DFT results

Zr$_4$VC$_2$N$_3$ (Imm2, orthorhombic), neutral vacancy on the N sublattice (site 1 of 3), 30-atom supercell; r²SCAN; mean outward relaxation of the nearest neighbours around the defect: 0.075 Å; maximum host-atom displacement: 0.119 Å
La3NOS2 (C2/m); N12; calculated band gap: 2.08 eV
Cd5S4Se (I-4), (100) surface, 9.3 Å film; r²SCAN; ionisation energy: 5.99 eV
MoNi$_2$Al (P4/mmm, tetragonal), (110) surface, 3.8-Å-thick slab; LDA; average DOS within approximately ±0.2 eV of the Fermi level: 0.820 states/eV per atom
Ag$_4$Zn$_3$ (I4/mmm, tetragonal); HISS; average DOS within approximately ±0.2 eV of the Fermi level: 0.197 states/eV per atom
Mg$_2$GaGe (P2$_1$/m, monoclinic); LDA (remark: doubtful: it includes the strain energy of another functional's geometry); E$_f$: -0.19 eV atom⁻¹
β-B$_2$O$_3$; PBEsol; average volume per atom: 7.5 Å3/atom [experimental value: B2O3 (P3121): volume = 9.05 Å³/atom (diffraction)]
Pd$_8$In (I4/mmm, tetragonal), (110) surface, 17.6-Å-thick slab; r²SCAN; average DOS within approximately ±0.2 eV of the Fermi level: 1.169 states/eV per atom